Simulation summary

Q: What does MS2 give for half-Heusler NiDySb (remark: 4f levels left out)?
A: The computed band gap is 0.4 eV.
Experiment gives it a band gap of 0.13 eV (quoted experiment).

Q: What does G₀W₀@PBE give for elpasolite caesium sodium bismuth chloride (on the r2SCAN+rVV10 structure)?
A: The computed band gap is 5.9 eV.
Experimentally, it has an optical gap of 3.42 eV (UV-vis absorption).

Q: What does G₀W₀@r2SCAN give for CsScSe2O6 (Pnma, No. 62) (on the r2SCAN structure)?
A: The computed band gap is 7.2 eV.
Measurements on CsScSe2O6 (Pnma) find an optical gap of 5.2 eV (298 K, UV-vis diffuse reflectance).

Task: estimate the HSE06 hybrid DFT result for Hg3AsS4Br (P63mc).
Answer: computed band gap 2.5 eV
In experiments on it, the band gap is 2.43 eV (optical absorption).